Calculated properties

formula & space group & system & method & result & expt. \\
\hline
In2GaP2As & Cm & on the lattice of In2GaP2Sb & DFT-r2SCAN & computed band gap 0.39 eV & - \\
Ga2Al2N3P & P3m1 & - & DFT-HSE06 & atomic volume 12.8 Å^3/atom & - \\
Mg$_2$VTaN$_4$ & P2/m, #10 & - & SevenNet-0 (machine-learned potential) & atomic volume 10.2 Å^3/atom & - \\
YTiMoIr$_2$ & I-4m2, #119 & - & DFT (LDA) & DOS within ~0.2 eV of E$_F$ 0.688 states/eV per atom & - \\
Sc$_6$TaSbO$_2$ & Fm-3m, #225 & on the lattice of Sc6TaNbO2 & DFT (LDA) & computed band gap 0.00 eV & - \\
HP-clinoenstatite MgSiO$_3$ & - & -0.75% biaxial strain in the (001) plane & PET-OMat-S (machine-learned potential) & atomic volume 10.4 Å^3/atom & unstrained MgSiO3 (Pbca): volume = 10.43 Å³/atom (diffraction) \\
MgIr$_2$Sn$_2$ & P-3m1, #164 & +0.75% biaxial strain in the (11-20) plane & PET-OMat-S (machine-learned potential) & strain energy 1.355 meV per atom; mean in-plane stress (negative in compression) 1.504 GPa & - \\
PtPdZn & I4mm, #107 & - & DFT-r2SCAN & calculated density 14.15 g/cm³; nearest-neighbor distance averaged over all atoms 2.610 Å; unit cell dimension a 2.845 Å; lattice parameter c 10.64 Å; mean distance between the palladium site and the 12 closest atoms 2.761 Å & - \\